compound	symmetry	case	measured	method	calculated band gap [eV]
Zr2HfO6	P-3m1, no. 164	at 4 GPa	-	HSE06@PBE	5.45
rock-salt titanium carbide	Fm-3m, no. 225	-0.75% biaxial strain in the (001) plane	-	PW91	0.00
Pb2STe	Pm	-	-	DFT-LDA	0.34
HgCsBr3	I4/mcm, no. 140	at 0.5 GPa	HgCsBr3 (trigonal noncentrosymmetric, P32) at ambient pressure: band gap = 3.0 eV (powder, UV-vis diffuse reflectance)	GGA-PBE	0.00
MoWSi4	P2, no. 3	-3% biaxial strain in the (001) plane	-	HSE	0.59
ZrHf2SiO8	Pmm2, no. 25	-	-	HSEsol	3.23
ZnMgO2	P3m1, no. 156	-	Mg0.5Zn0.5O (alloy): band gap = 4.5 eV (film, metastable solid solution)	HSE06+D3(BJ)	3.50
Nb2AsP	Cm, no. 8	-3% uniaxial strain along [100]	-	GGA-PBEsol	0.00
PZT 50/50	Amm2, no. 38	-	-	DFT-LDA	2.17
BiCs3SbBr9	P3m1, no. 156	-	-	HSE06@PBE	2.75
silicon	-	-	band gap = 1.12 eV (adamantine, 300 K)	HSE	1.18
Li2SrNb2O7	I4/mmm	+1% biaxial strain in the (001) plane	-	r²SCAN	1.99
cubic aluminum phosphide	-	-	band gap = 2.45 eV (300 K, indirect absorption edge)	PBE0	3.08
Zn2HfSr	P4/mmm, no. 123	+1% uniaxial strain along [001]	-	GGA-PBEsol	0.00
Sn4Ni	Ccce, no. 68	-	-	r²SCAN	0.00
beta1-PdZn	-	on the lattice of FePd	-	GGA-PBEsol	0.00
Zr2HfGeO8	P-4m2, no. 115	-	-	GGA-PBE	1.09
MoSeTe	P-6m2, no. 187	-	-	GW (G0W0 from PBEsol)	0.85
TaAlPb2O6	P4/mmm, no. 123	+4.5% shear strain between [001] and [110]	-	GGA-PBE	1.50
AlGa2N3	P3m1	-	AlGa2N3 (alloy, P63mc): band gap = 4.09 eV (film, photoluminescence peak)	PBE0@PBE	4.50
ZnMg3O4	Pm-3m, no. 221	at 10 GPa	-	GW (G0W0 from PBE)	4.89
rock-salt niobium carbide	Fm-3m, no. 225	on the lattice of NbN	unstrained NbC (Fm-3m): band gap = 0 eV (a metal, no gap)	GGA-PBEsol	0.00
InNaF4	R-3m, no. 166	-	-	GW (G0W0 from PBE)	7.83
TaLi2AsO6	P4/m, no. 83	on the lattice of Li2TaNbO6	-	HSE	1.40
SnHfO4	P-4m2, no. 115	-	-	GGA-PBE	1.64
Bi2SeTe2	-	two-dimensional structure	-	HSE	1.37
Al2YLaO6	P4/mmm, no. 123	-1.6% uniaxial strain along [001]	-	PBE0@PBE	5.43
Sn2GeSi7	R3m	+1.5% biaxial strain in the (0001) plane	-	GGA-PBEsol	0.00
Ge3Si3N8	P-6, no. 174	-3% biaxial strain in the (0001) plane, other dimensions held	-	HSE06@PBE	5.14
altaite (lead telluride)	-	+2.4% uniaxial strain along [001], other dimensions held	unstrained PbTe (rock salt, Fm-3m): band gap = 0.19 eV (4 K, earlier experiment)	GW (G0W0 from PBE)	1.06
Nb5CN4	R-3m, no. 166	at 20 GPa	-	DFT-LDA	0.00
orthorhombic perovskite calcium manganite	-	spins alternating (110) planes	CaMnO3 (Pnma): band gap = 1.55 eV (onset of optical conductivity)	GGA-PBE	0.75